Calculated properties

GFN1-xTB (tight binding) predicts that ZrS2 (zirconium disulfide) (P4_2/nmc, #137) has an energy difference ΔE with respect to the Fm-3m phase of -31.32 meV per atom.
HSE06@PBE predicts that 2H-Si0.5Ge0.5 (-2.4% equibiaxial strain in (0001)) has a calculated band gap E_g of 0.84 eV. In experiments on Si0.5Ge0.5 (alloy, amorphous), the optical gap is 1.45 eV (film, hydrogenated a-Si,Ge:H, about 50 at.% Ge, glow discharge, Tauc plot).
r2SCAN gives Lu2C3 (lutetium sesquicarbide) (I-43d, #220) (in the La2C3 lattice) a DOS within ~0.4 eV of E_F of 0.324 states/eV per atom.
PBEsol predicts that MgHfTa2 (Pmm2) (at 8 GPa) has a volume of 18.1 A^3/atom.
PET-OMat-S (machine-learned potential) predicts that HfTi3O8 (C2/m) has a volume of 11.2 A^3/atom.
PBEsol gives PbCs2O3 (Cmcm, #63) (+3% equibiaxial strain in (001)) a ⟨σ_∥⟩ (tension positive) of 2.211 GPa.
PBE predicts that η-Hf3N2 (-2% axial strain in the [0001] direction) has a DOS within ~0.2 eV of E_F of 0.303 states/eV per atom, an E(ε) − E(0) of 5.872 meV per atom and a stress along the uniaxial loading direction (positive for tension) of -6.736 GPa.
LDA predicts that BiNb (I4_1md, #109) (remark: doubtful) has a Hill shear modulus of 46.97 GPa, a Young's modulus (Voigt–Reuss–Hill average) of 125.4 GPa, a C11 of 177.0 GPa, a C12 of 143.1 GPa, a C13 of 89.51 GPa and a C33 of 157.1 GPa.
PBE+D3(BJ) predicts that ZrSnSe4 (C2/m) has a calculated band gap E_g of 0.00 eV.
LDA gives AlPt (R-3m, #166) a DOS within ~0.2 eV of E_F of 0.265 states/eV per atom, a mean Fermi speed of 9.808 10⁵ m/s and an energy difference ΔE with respect to the P213 phase of 262.1 meV per atom.
MACE-MPA-0+D3(BJ) (machine-learned potential) gives cubic strontium stannate (Pm-3m, #221) a volume of 13.6 A^3/atom. In the lab, SrSnO3 (Pnma) shows a volume of 13.07 Å³/atom (diffraction).
PBE predicts that LuScO3 (lutetium scandate) (P3m1, #156) has a harmonic mean of the directional hole effective masses of 0.854 m0.
PET-OMat-S (machine-learned potential) gives Ni2Co3Si10 (C2/m, #12) (-2% axial strain in the [001] direction) a volume of 12.8 A^3/atom.
rigid-ion Morse (force field) predicts that ordered Zn2Ge0.5Si0.5O4 (I-4, #82) (+2% axial strain in the [110] direction) has a volume of 11.8 A^3/atom.
PBE predicts that CSiO4 (C222_1, #20) has an average electron effective mass of 0.57 m0.
LDA gives a nanosheet of ZrBr2 (zirconium dibromide) a CBM depth below vacuum of 3.88 eV.
r2SCAN+rVV10 gives AlHfB4 (Pmmm, #47) (remark: doubtful: it includes the strain energy of another functional's geometry) a formation enthalpy of -0.49 eV/atom.
PBE gives alpha-LiAlO2 (R-3m) (-1.5% uniaxial strain along [0001]) a static dielectric constant ε_0 of 11.8.
rSCAN predicts that Cr3KO8 (C2/m, #12) has a magnetization M of 0.25 μB per atom.
PBE+D3(BJ) gives Hg3Zn3Se2Te4 (P3m1, #156) (remark: doubtful: it includes the strain energy of another functional's geometry) a formation enthalpy of -0.24 eV/atom.
mBJ gives Ni2GeO4 (nickel germanate) (Fd-3m, #227) (AFM, alternating (001) planes) a calculated smallest direct gap of 3.274 eV.
PBE gives ordered Mg0.5Cd0.5Te (P-4m2, #115) an a-axis lattice constant of 4.650 angstrom, a lattice constant c of 6.536 angstrom, a density ρ of 4.606 g cm⁻³, a mean nearest-neighbour distance of 2.830 angstrom, a minimum distance from Te to its nearest neighbors of 2.818 angstrom and a longest Te–neighbour distance in the first coordination sphere of 2.866 angstrom.
PBEsol predicts that ordered Ge0.2Si0.8C (Imm2, #44) has a volume of 10.6 A^3/atom.
PBE gives Sn2PbSrO6 (Pmm2, #25) a formation enthalpy of -1.76 eV/atom.
PBEsol predicts that CsLiAu2 (P4/mmm) (at 2 GPa) has a volume of 22.2 A^3/atom.
PBEsol gives AlIn5P6 (Cm, #8) (-1.5% axial strain in the [001] direction) a volume of 24.4 A^3/atom.
r2SCAN+rVV10 predicts that InAlN2 (P3m1) has a calculated smallest direct gap of 1.359 eV. As measured, Al0.5In0.5N (alloy, wurtzite, P63mc) has an optical gap of 2.56 eV (film, sputtered on sapphire, degenerate n-type 10^20-10^21 cm-3, Burstein-Moss shifted).
PBE predicts that VTi3Ge4Si4 (Imm2, #44) has a volume of 15.0 A^3/atom.
SevenNet-0 (machine-learned potential) gives CuMo (R-3m, #166) a volume of 14.3 A^3/atom.
MACE-MPA-0 (machine-learned potential) predicts that RbKAu2 (Fm-3m) (remark: without LO-TO splitting) has a highest phonon wavenumber at q = 0 (without LO–TO splitting) of 96 cm^-1.
PBEsol gives CoSi (cobalt monosilicide) (Fm-3m, #225) a DOS within ~0.2 eV of E_F of 0.719 states/eV per atom and an energy difference ΔE with respect to the P213 phase of 760.6 meV per atom.
LDA (VWN) gives LuFe2B2 (I4/mmm) a magnetization M of 0.50 μB per atom.